WMo3S8 in Pmm2 was studied in GFN1-xTB (tight binding) (remark: doubtful: it relaxed to a cell whose proportions differ from the given one's by over 8%), where its average volume per atom equals 18 Å3/atom.

Within PBEsol, rutile VO2 (+0.8% equibiaxial strain in (001)) is found to have an electronic density of states near the Fermi level (within about 0.2 eV) of 0.522 states/eV per atom, a maximum site-projected spin moment of 1.005 Bohr magnetons, a strain energy per atom of 1.554 meV atom⁻¹ and a mean in-plane normal stress in the tension-positive convention of 3.506 GPa.

Nb2CN in Amm2, No. 38 was studied in PET-OMAD-S (machine-learned potential), where its enthalpy of formation equals -0.9 eV per atom.

Within r2SCAN+rVV10, WMo2ReS8 in Pmm2, No. 25 (under uniaxial strain of +3% in the [100] direction) is found to have an electronic density of states near the Fermi level (within about 0.4 eV) of 0.253 states/eV per atom.

NbP in P63/mmc (started as wurtzite) was studied in PBE, where its calculated density equals 5.301 g/cm3, its mean nearest-neighbour (NN) spacing equals 2.451 angstrom, its cell parameter a equals 4.245 angstrom, its c-axis length equals 4.974 angstrom and its minimum pair distance r_min around Nb sites equals 2.451 angstrom. Measurements on NbP (tetragonal, I41md) find a density of 6.5 g/cm³ (298 K).

Within PBE, KSrFe4As4 in C2/m, No. 12 (under uniaxial strain of -0.5% in the [001] direction) is found to have an electronic density of states near the Fermi level (within about 0.2 eV) of 0.886 states/eV per atom.

Within RPBE, a 2D sheet of PbBr2 is found to have a calculated E_g of 2.8 eV.

cubic Hf3N4 was studied in MACE-MPA-0 (machine-learned potential), where its lowest zone-centre optic mode frequency (negative when imaginary) equals 92.36 cm-1.

Within LDA, Sr2HfSnO6 in Fm-3m, No. 225 is found to have a calculated minimum direct energy gap of 4.216 eV.

Within PBEsol, CuZr in Cm, No. 8 (+1% equibiaxial strain in (001)) is found to have an electronic density of states near the Fermi level (within about 0.2 eV) of 0.990 states/eV per atom.

Within PBEsol, wurtzite GaAs in P63mc, No. 186 (+2% biaxial (10-10) strain at constant perpendicular cell length) (remark: without LO-TO splitting) is found to have a highest-frequency Γ mode without LO–TO splitting of 253 cm-1. Experiment gives GaAs (P63mc) a highest zone-centre phonon of 267 cm⁻¹ (nanostructure, Raman scattering at room temperature).

CsPbClI2 in Pmmm, No. 47 was studied in WC, where its calculated E_g equals 2.3 eV.

AlGaO3 in R3c, No. 161 was studied in LDA, where its average volume per atom equals 9 Å3/atom.

Within PBE, PbSi5N8 in R-3m, No. 166 (+4.5% biaxial (0001) strain at constant perpendicular cell length) is found to have a calculated minimum direct energy gap of 0.732 eV.

CaMgTe2 in P3m1, No. 156 (+3.6% equibiaxial strain in (0001)) was studied in PBEsol, where its lowest zone-centre optic mode frequency (negative when imaginary) equals 35.26 cm-1, its average high-frequency dielectric constant equals 5.090 and its long-wavelength index of refraction (isotropic average) equals 2.256.

Within PBEsol, wurtzite GaN in P63mc, No. 186 (+2% [0001] uniaxial strain, lateral dimensions fixed) is found to have a calculated minimum direct energy gap of 1.691 eV. In experiments on unstrained GaN (wurtzite, P63mc), the band gap is 3.3 eV.

Within PBE+D3(BJ), Sb2SSeTe in R3m, No. 160 (+1.5% equibiaxial strain in (0001)) is found to have a cell parameter a of 4.119 angstrom, a c-axis length of 27.75 angstrom, a calculated density of 5.892 g/cm3, a mean nearest-neighbour (NN) spacing of 2.870 angstrom, a shortest S–neighbor distance in the first coordination shell of 2.728 angstrom and a longest S bond length in the first coordination shell of 2.728 angstrom.

Cd6S2SeTe3 in Cm, No. 8 (+2% equibiaxial strain in (001)) was studied in LDA, where its longest S bond length in the first coordination shell equals 2.571 angstrom and its lattice strain perpendicular to the (001) planes equals -2.485 %.

Within HSE06, K2S3 in Cmc21 is found to have a calculated E_g of 2.3 eV.

Within r²SCAN, zinc-blende SiC is found to have a Hill-averaged shear modulus G_H of 204.5 GPa, a Young's modulus (Voigt–Reuss–Hill average) of 471.9 GPa, an elastic modulus C11 of 414.3 GPa, an elastic modulus C12 of 133.5 GPa and an elastic modulus C44 of 263.2 GPa. Measurements on it find a shear modulus of 168 GPa (β, single crystal, unrelaxed, resolved on {111}<110> slip system, from measured elastic constants), a Young's modulus of 430 GPa (β, cubic), a C11 of 390 GPa (cubic), a C12 of 142 GPa (cubic) and a C44 of 256 GPa (zinc blende (3C, beta), quoted earlier experiment).

InGaAl2Se6 in R3, No. 146 was studied in MACE-MPA-0+D3(BJ) (machine-learned potential), where its lowest zone-centre optic mode frequency (negative when imaginary) equals 48.54 cm-1.

K3Na3Cu6As4 in Cm, No. 8 (-2.25% biaxial (001) strain at constant perpendicular cell length) was studied in PBE+D3, where its directional harmonic mean hole mass ⟨1/m_h*⟩⁻¹ equals 0.384 m_0.

Li4SiO4 in Cmcm was studied in vdW-DF-cx, where its directional harmonic mean hole mass ⟨1/m_h*⟩⁻¹ equals 2.622 m_0.

Fe2CoNiB4 in Pm, No. 6 was studied in PBEsol, where its average volume per atom equals 8 Å3/atom.

ZrHf2O6 in C222 was studied in PBE, where its calculated density equals 3.996 g/cm3, its mean nearest-neighbour (NN) spacing equals 1.952 angstrom, its cell parameter a equals 6.179 angstrom, its unit-cell edge length b equals 10.76 angstrom, its c-axis length equals 6.804 angstrom and its mean distance between the hafnium site and the 4 closest atoms equals 1.950 angstrom.

TiSn2S3Se3 in P3m1 was studied in HSEsol (remark: doubtful: the step to a band edge, which was taken from another method's bands, may not hold here), where its calculated minimum direct energy gap equals 1.021 eV.

SnO2 in C2, No. 5 was studied in PBEsol, where its calculated density equals 3.116 g/cm3, its mean nearest-neighbour (NN) spacing equals 1.942 angstrom, its cell parameter a equals 8.683 angstrom, its unit-cell edge length b equals 14.10 angstrom, its c-axis length equals 5.732 angstrom and its conventional unit-cell parameter β equals 113.7 deg. In the lab, SnO2 (tetragonal, P42/mnm) shows a density of 6.85 g/cm³ (298 K).

ordered Sn0.5Ge0.5O2 in Pnc2, No. 30 (+1.5% equibiaxial strain in (001)) was studied in r²SCAN (remark: doubtful), where its directional harmonic mean hole mass ⟨1/m_h*⟩⁻¹ equals 1.930 m_0.

Within r2SCAN+D3(BJ), LiSrGaP2 in I-4m2 (+2% uniaxial strain along [110]) is found to have a calculated minimum direct energy gap of 1.153 eV.

CuH in P63mc, No. 186 was studied in PBE, where its bulk modulus equals 114 GPa. In the lab, CuH (P63mc) shows a bulk modulus of 72 GPa (wurtzite, powder, equation of state from earlier experiment).

Ge2SiN4 in Pm, No. 6 was studied in PBEsol, where its shortest N–neighbor distance in the first coordination shell equals 1.737 angstrom and its longest N bond length in the first coordination shell equals 1.874 angstrom.

Within HSEsol, MgTiO3 in R3c, No. 161 (in the MgSiO3 lattice) is found to have a calculated E_g of 5.3 eV. When unstrained MgTiO3 (R-3) is measured, the band gap is 3.7 eV (298 K).